DD-RSH-CAM gives bismuth niobium oxide (BiNbO$_{4}$) (P$\bar{1}$) a calculated E$_{g}$ of 4.48 eV. When it is measured, the band gap is 3.36 eV (powder, diffuse reflectance).
r2SCAN predicts that Zn$_{2}$SnSiN$_{4}$ (I$\bar{4}$) has a conduction-band effective mass of 0.21 m_e.
HSE06 gives intermetallic Pt$_{4}$AlGa$_{3}$ (Im$\bar{3}$m) (remark: doubtful: the cell and its end members may not have kept one structure) an alloy formation enthalpy from the Pm$\bar{3}$m parent compounds PtAl and PtGa of 7.133 meV/atom.
r2SCAN predicts that intermetallic Mo$_{5}$Ru$_{3}$ (P4/mmm) has a heat of formation of 0.24 eV/atom.
LAK predicts that Ag2Au2SnPbO4 (C2) has a conduction-band effective mass of 0.45 m_e.
PBEsol gives strontium gallium antimonide (SrGaSb) (P3m1) a shear modulus (VRH average) of 20.25 GPa, a Young's modulus (Voigt–Reuss–Hill average) of 52.09 GPa, a C11 of 75.14 GPa, a C12 of 26.77 GPa, a C13 of 30.31 GPa and a C33 of 47.70 GPa.
GFN1-xTB (tight binding) predicts that Ga$_{5}$AlP$_{2}$As$_{4}$ (R3) has a shear modulus (VRH average) of 31.32 GPa, a Young's modulus (Voigt–Reuss–Hill average) of 79.23 GPa, a C11 of 103.4 GPa, a C12 of 37.84 GPa, a C13 of 24.52 GPa and a C33 of 124.7 GPa.
PBEsol predicts that Sr2Ir2AlSi (P4mm) has a volume of 22.9 Å³ per atom.
r2SCAN gives intermetallic Eu$_{2}$CdBi$_{2}$ (Cmc2$_{1}$) a near-Fermi-level density of states (DOS, window half-width ≈ 0.2 eV) of 0.362 states/eV per atom, a spin polarisation near the Fermi level of 99.01 %, a shear modulus (VRH average) of 18.34 GPa, a Young's modulus (Voigt–Reuss–Hill average) of 45.75 GPa, a maximum atom-resolved spin moment of 6.976 μ_B and a Voigt-Reuss-Hill Poisson ratio ν$_{VRH}$ of 0.247.
MACE-MPA-0 (machine-learned potential) gives intermetallic TiHg (Pmma) a volume of 18.7 Å³ per atom. As measured, TiHg (P4/mmm) has a volume of 18.29 Å³/atom (diffraction).
r2SCAN predicts that TlIn3P2Bi2 (C2) has a Γ-point frequency of the computational cell's topmost phonon branch of 299.4 cm⁻¹ and an alloy formation enthalpy from the I$\bar{4}$2d parent compounds In$_{2}$PBi and Tl$_{2}$PBi of 2.29 meV/atom.
r2SCAN gives intermetallic V$_{2}$Sn (I4/mmm) a basal-plane resistivity due to electron-phonon scattering at room temperature of 24.35 μΩ-cm, an e-ph resistivity at room temperature (I ∥ c) of 29.62 μΩ-cm, a dimensionless electron–phonon coupling λ$_{el}$-ph of 0.368 and a mean free path of electrons at room temperature of 5.716 nm.
rVV10 gives SnAs$_{2}$O$_{6}$F$_{2}$ (P$\bar{3}$m1) (remark: without LO-TO splitting) a highest optical phonon frequency at Γ of 937 cm⁻¹.
r2SCAN gives AlIn$_{3}$AsSb$_{3}$ (Cm) a heat of formation of -0.29 eV/atom.
MACE-MPA-0 (machine-learned potential) gives lead tin telluride (Pb$_{4}$SnTe$_{5}$) (R$\bar{3}$m) (under biaxial strain of -3% in the (0001) plane) a total energy per atom referenced to zero strain of 10.55 meV/atom and an average in-plane stress (tensile positive) of -1.630 GPa.
r2SCAN gives BaHBrCl (Pm) (at 4 GPa) a softest optical mode frequency at q = 0 (negative if unstable) of 51.90 cm⁻¹.
r2SCAN predicts that La2TiNbGe2 (P-4m2) (+2% biaxial strain in the (001) plane) has a volume of 24.0 Å³ per atom.
OFR2 predicts that zinc blende MgTe has a volume of 32.9 Å³ per atom. Experimentally, MgTe (P63mc) has a volume of 33.00 Å³/atom (diffraction).
HSE12s predicts that intermetallic Ca$_{2}$Rh$_{3}$ (Immm) has a magnetization M of 0.38 μB per atom.
vdW-DF3-opt2 predicts that rubidium sodium silver telluride (RbNaAg$_{2}$Te$_{2}$) (P$\bar{3}$m1) has a heat of formation of -0.58 eV/atom.
SevenNet-0+D3(BJ) (machine-learned potential) predicts that γ-TaNO (remark: without LO-TO splitting) has a highest optical phonon frequency at Γ of 863 cm⁻¹. In experiments on TaNO (P21/c), the highest zone-centre phonon is 835 cm⁻¹ (powder, Raman at ambient conditions).
LDA (VWN) predicts that Ta2WTi (Fm-3m) has a near-Fermi-level density of states (DOS, window half-width ≈ 0.2 eV) of 1.475 states/eV per atom.
GAM gives sodium indium hydride (NaInH$_{4}$) (Cmcm) (remark: doubtful: it relaxed to a cell whose proportions differ from the given one's by over 8%) a heat of formation of 0.10 eV/atom.
r2SCAN+rVV10 gives NbBSe (R$\bar{3}$m) (uniaxial strain ∥ [1$\bar{1}$00]: +0.75%) a volume of 15.2 Å³ per atom.
MACE-MPA-0 (machine-learned potential) gives BaRh$_{2}$GeAs (I4mm) a volume of 22.1 Å³ per atom.
PBEsol predicts that cadmium sulfide (CdS) (R3m) (remark: doubtful) has a static ε$_{r}$ of 9.7. When CdS (wurtzite, zincblende) is measured, the static permittivity is 8.9 (300 K).
EAM (force field) gives intermetallic Ta$_{3}$WCo$_{2}$ (Fmm2) (under biaxial strain of -1.5% in the (001) plane) a softest optical mode frequency at q = 0 (negative if unstable) of 81.66 cm⁻¹.
MACE-MPA-0+D3(BJ) (machine-learned potential) gives BiAgBaS3 (P21/m) a shear modulus (VRH average) of 22.23 GPa, a Young's modulus (Voigt–Reuss–Hill average) of 57.63 GPa, a Γ-point frequency of the computational cell's topmost phonon branch of 266.3 cm⁻¹, a Voigt-Reuss-Hill Poisson ratio ν$_{VRH}$ of 0.296, a polycrystalline longitudinal sound velocity of 3.613 km s⁻¹ and a S-wave velocity of the polycrystalline material of 1.943 km s⁻¹.
PET-OMat-S+D3(BJ) (machine-learned potential) predicts that chalcopyrite CuAlSe$_{2}$ has a heat of formation of -0.57 eV/atom.
LDA gives copper silicide (Cu$_{2}$Si) (Immm) a heat of formation of -0.04 eV/atom.
vdW-DF-cx predicts that zinc tin oxide (ZnSnO$_{3}$) (Amm2) has a conduction-band effective mass of 0.24 m_e.
PET-OMat-S+D3(BJ) (machine-learned potential) predicts that AgAlSnTe4 (I-4) has a volume of 32.2 Å³ per atom.